Simulation summary

When a neutral phosphorus-site vacancy (V_P) (site 1 of 2) in Y8P3S4 (space group C2/m) (pure-element reservoirs, 30-atom supercell) is calculated with r2SCAN+SOC, the formation energy is 4.24 eV.

We ran r2SCAN+D3(BJ)-ATM+SOC on the Ag-Al compound Ag8Al3 (space group C2/m) and found that its theoretical band gap is 0.00 eV.

When a (110) film of Sr3Pd2Ge4 (strontium palladium germanide) (thickness ≈ 8 Å, indices referred to the ordered cell, Pt substituted for the outermost Pd) is calculated with r2SCAN meta-GGA, the work function is 3.44 eV.

When a Rb2RuCl4Br2(100) slab (space group I4/mmm) (10.7 Å thin film) is calculated with DFT (PBEsol), the work function is 5.79 eV.

We ran DFT-LDA on the (10-10) surface of Zr3RuRh2 (space group P-3m1) (15.9 Å film) and found that its density of states within about 0.2 eV of the Fermi level is 0.803 states/eV per atom.

We ran r2SCAN+SOC on the Sc-Ir-Al-Ga compound Sc3Ir6AlGa20 (space group C2) and found that its density of states within about 0.4 eV of the Fermi level is 0.393 states/eV per atom.

When PbCdSn2Te4 (lead cadmium tin telluride) (space group Pmmm) is calculated with DFT-LDA (remark: doubtful: it includes the strain energy of another functional's geometry), the formation energy is -0.28 eV per atom.

We ran DFT (PBEsol) on a lithium atom occupying a sodium lattice site (Li_Na) in NaNiSO4F (space group C2/c) (site fraction 1/4) (remark: not the ground state) and found that its theoretical gap between filled and empty levels is 1.013 eV.

We ran r2SCAN meta-GGA on a nitrogen atom occupying a sulfur lattice site (N_S) (site 5 of 7) in Cd2Zn5S7 (cadmium zinc sulfide) (space group R3m) (site fraction 1/21) (remark: doubtful: the moment doesn't fit the electron count, so bands are partly filled on this k-mesh) and found that its net spin moment of the cell is 0.743 μB and its largest spin moment on one atom is 0.136 μB.

We ran DFT (PBEsol) on the Sc-Hf-Pd compound Sc3HfPd4 (space group R-3m) and found that its bulk modulus is 128 GPa.

When a neutral tellurium-on-cadmium antisite (Te_Cd) (site 4 of 4) in CdZnTe2 (cadmium zinc telluride) (space group R3m) (periodic cell with 48 atoms) is calculated with HSE06 hybrid DFT, the theoretical widest gap near the Fermi level is 1.462 eV and the theoretical gap between filled and empty levels is 1.462 eV.

When an yttrium atom occupying a calcium lattice site (Y_Ca) in CaZr2TeO8 (space group Cmmm) (site fraction 1/4) is calculated with DFT (PBEsol), the theoretical widest gap near the Fermi level is 1.660 eV and the theoretical gap between filled and empty levels is 0.000 eV.

As measured, Zn0.40Cd0.60Te (alloy, F-43m) has a band gap of 1.84 eV (film, 4.5 K, exciton photoluminescence plus binding energy). When the (100) face of Cd3Zn2Te5 (cadmium zinc telluride) (space group I-4m2) (4.5 Å thin film) is calculated with HSE06 hybrid DFT, the theoretical band gap is 2.81 eV.

When the (10-10) face of UBi2O6 (uranium bismuth oxide) (space group P-3m1) (10.0 Å thin film) is calculated with HSE06 hybrid DFT, the mean distance to the nearest neighbour is 2.096 Å, the distance between the film's outermost nuclei is 8.852 Å and the shortest distance between two atoms is 1.914 Å.

When the (010) face of Hf2TiN (hafnium titanium nitride) (space group Immm) (6.1 Å thin film) is calculated with r2SCAN+SOC, the density of states within about 0.2 eV of the Fermi level is 0.698 states/eV per atom.

When the (010) surface of Cd4HgS3Te2 (space group Cm) (6.5 Å film) is calculated with r2SCAN+D4, the electron affinity is 3.86 eV.

When a phosphorus atom occupying a selenium lattice site (P_Se) (site 1 of 3) in Cd4Se3Te (space group Pc) (site fraction 1/12) is calculated with r2SCAN meta-GGA, the substitution energy is 2.26 eV.

We ran r2SCAN meta-GGA on fluorite plutonium dioxide (remark: doubtful) and found that its density of states within about 0.4 eV of the Fermi level is 0.776 states/eV per atom and its spin polarisation near the Fermi level is 100 %.

We ran mBEEF on a copper atom occupying a magnesium lattice site (Cu_Mg) (site 2 of 5) in Mg15Sb (magnesium antimonide) (space group P-6m2) (site fraction 1/45) and found that its density of states within about 0.4 eV of the Fermi level is 0.361 states/eV per atom.

When the Pd-Pt-Au-Zn compound PdPtAuZn (space group I4/mmm) is calculated with PET-OMat-S (machine-learned potential), the shear modulus (Hill average) is 40.87 GPa, the Young's modulus (Hill average) is 113.0 GPa, the highest zone-centre vibration of the computed cell is 206.4 cm⁻¹, the energy of mixing from Pd2AuZn and Pt2AuZn in the P4/mmm structure is -3.617 meV/atom, the Poisson's ratio (Hill average) is 0.383 and the longitudinal speed of sound in a polycrystal is 3.780 km/s.

When the Pd-Au-Zn compound Pd6Au5Zn (space group Immm) is calculated with DFT (PBEsol), the formation energy is -0.17 eV per atom.

We ran DFT-LDA on Al substituting for Zn (next to 1 Ni, 7 Rh and 6 Zn) in Rh2NiZn3 (space group P-3m1) (1 in 18) (remark: doubtful: it includes the strain energy of another functional's geometry) and found that its substitution energy is -1.68 eV.

When Ti6MoWSi8 (titanium molybdenum tungsten silicide) (space group Cmmm) is calculated with MACE-MPA-0 (machine-learned potential), the volume is 14.5 Å³ per atom.

When the Co-Ni-Pt compound Co4Ni5Pt (space group Amm2) is calculated with EAM (force field), the bulk modulus is 187 GPa.

When a lead atom occupying a gallium lattice site (Pb_Ga) in La-Ru-Ga compound La5Ru2Ga (space group Fmmm) (site fraction 1/4) is calculated with r2SCAN meta-GGA (remark: doubtful: the cells may differ in a second way, such as a distortion that only some of them made, so their differences needn't come from the stated change), the density of states within about 0.4 eV of the Fermi level is 0.807 states/eV per atom.

When the Hf-Mo-Pd compound Hf4MoPd3 (space group P4/mmm) is calculated with r2SCAN meta-GGA, the lattice constant a is 3.302 Å and the lattice constant c is 13.30 Å.

When Sn3SiS4Te4 (space group P1) is calculated with LAK, the hole mass (harmonic mean over directions) is 1.543 m_e and the median energy of the optical transitions is 4.923 eV.

We ran DFT (PBEsol) on ZrFeNiPd3 (space group R3m) and found that its density of states within about 0.4 eV of the Fermi level is 1.078 states/eV per atom, its spin polarisation near the Fermi level is -57.49 % and its largest spin moment on one atom is 2.995 μB.

In the lab, Ni (Fm-3m) shows a mean surface energy of 2.28 J/m². When the (11-20) surface of hcp Ni (space group P63/mmc) (3.7 Å film) is calculated with EAM (force field), the surface energy is 2.11 J/m².

When a ZrNH(110) slab (space group F-43m) (8.8 Å thin film) is calculated with PET-MAD-S 1.6 (machine-learned potential), the surface energy is 1.59 J/m².

We ran DFT (PBEsol) on an iridium atom occupying a ruthenium lattice site (Ir_Ru) in TaRuP (tantalum ruthenium phosphide) (space group Pnma) (site fraction 1/8) and found that its substitution energy is 0.23 eV.

When neutral interstitial hydrogen (H_i) in Zr-Mo-Cu compound Zr2MoCu (space group Fm-3m) (pure-element reservoirs, 32-atom supercell) is calculated with PET-MAD-S 1.6 (machine-learned potential), the formation energy is -0.25 eV.